Computed values

formula & symmetry & system & method & remark & result & experiment \\
\hline
2H-tungsten diselenide & - & external pressure of 4.5 GPa & LDA & - & calculated E$_{gap}$ 0.6 eV & WSe2 (2H, P63/mmc) at ambient pressure: band gap = 1.2 eV \\
TaMo4 & I4/m & +3.6% biaxial strain in the (001) plane, other dimensions held & PBEsol & without LO-TO splitting & top zone-centre optical mode 227 1/cm & - \\
ZrHgSe2 & R-3m & - & LDA & doubtful: it includes the strain energy of another functional's geometry & heat of formation -0.9 eV atom⁻¹ & - \\
potassium hydrosulfide (KHS) & P2$_{1}$/m & - & LDA & doubtful: it relaxed to a cell whose proportions differ from the given one's by over 8% & calculated E$_{gap}$ 3.2 eV & - \\
KNa$_{2}$PO$_{3}$S & Cm & biaxially strained by -1.5% in the (001) plane, cell otherwise fixed & MGGAC & - & calculated direct gap E$_{g}$,dir 5.734 eV & - \\
Pd4Au4Ge & I4/mmm & - & PBEsol & - & lowest zone-centre optic mode frequency (negative when imaginary) 70.75 1/cm & - \\
MnPtNi$_{2}$ & P4/mmm & - & PBEsol & - & elastic stiffness coefficient c$_{12}$ 181.3 GPa; elastic stiffness coefficient c$_{13}$ 166.0 GPa; elastic stiffness coefficient c$_{33}$ 303.6 GPa; elastic stiffness coefficient c$_{44}$ 142.6 GPa; maximum atom-resolved spin moment 3.299 Bohr magnetons; Poisson's ratio ν$_{H}$ in the Hill approximation 0.292 & - \\
GaAlN$_{2}$ & P4/mmm & [100] axis strained uniaxially by -3% & PBEsol & without LO-TO splitting & top zone-centre optical mode 624 1/cm & - \\
Hg$_{2}$STe & P$\bar{4}$m2 & - & r2SCAN & - & lowest zone-centre optic mode frequency (negative when imaginary) 13.47 1/cm & - \\
Sc$_{2}$Ge & P$\bar{3}$m1 & - & HSE06+D3(BJ) & without LO-TO splitting & top zone-centre optical mode 257 1/cm & - \\
TiVSi$_{2}$C$_{4}$ & Pm & - & r2SCAN & - & volumetric mass density 3.736 g/cm^3; mean NN distance 1.911 Å; a-axis lattice constant 4.448 Å; unit cell dimension b 3.137 Å; unit-cell parameter c 6.468 Å; cell angle beta (conventional cell) 90.22 ° & - \\
Ta$_{10}$VCr & C2/m & - & vdW-DF3-opt1 & - & calculated E$_{gap}$ 0.0 eV & - \\
In2Ga2S3Te & P3m1 & - & LDA & without LO-TO splitting & top zone-centre optical mode 304 1/cm & - \\
Cu$_{2}$CdSiSe$_{4}$ & Pmn2$_{1}$ & - & HSE06 & - & maximum distance from Si to its first-shell neighbors 2.297 Å & - \\
CsI & P63/mmc & - & DD-PBE0 & - & calculated direct gap E$_{g}$,dir 6.422 eV & CsI (B2 (CsCl type), Pm-3m): band gap = 6.4 eV (at zero pressure) \\
IrGe & P4/nmm & lattice parameters set to NiGe values & PBEsol & - & calculated E$_{gap}$ 0.0 eV & unstrained IrGe (phase not stated): band gap = 0 eV (a metal, no gap) \\